First-principles data

Calculations on Cd4AlVO8 (P2/m, no. 10) (on the lattice of Zn4AlVO8) with RPBE yield a theoretical electronic band gap of 0.9 eV.

Calculations on Tl2InCl3 (Cmmm) (on the lattice of Tl2InBr3) with WC yield a theoretical electronic band gap of 1.7 eV.

Calculations on GeInSbSe4 (I-4m2, no. 119) with PW91 yield a theoretical electronic band gap of 0.0 eV.

Calculations on Zn2NCl (P3m1, no. 156) with MS2 yield a theoretical electronic band gap of 0.2 eV. In experiments on Zn2NCl (Pna21), the band gap is 3.21 eV.

Calculations on cadmium indium selenide (I-42m, no. 121) with PBE+D3(BJ) yield a theoretical electronic band gap of 0.7 eV. Experimentally, CdIn2Se4 (α) has a band gap of 1.51 eV (300 K, indirect, unpolarized, absorption).

With HSE06@PBE, we obtain for PbSiCl6 (C2, no. 5) (+2.4% uniaxial strain along [100], other dimensions held) a theoretical electronic band gap of 4.7 eV.

With PBE0@PBE, we obtain for beta-GaAlO3 (+3% uniaxial strain along [010], other dimensions held) a theoretical electronic band gap of 5.3 eV. Measurements on GaAlO3 (alloy, R-3c) find a band gap of 6.45 eV (film, XPS energy-loss onset).

With GGA-PBEsol, we obtain for RuRhAl2 (Fm-3m, no. 225) (on the lattice of RuCoAl2) a theoretical electronic band gap of 0.0 eV.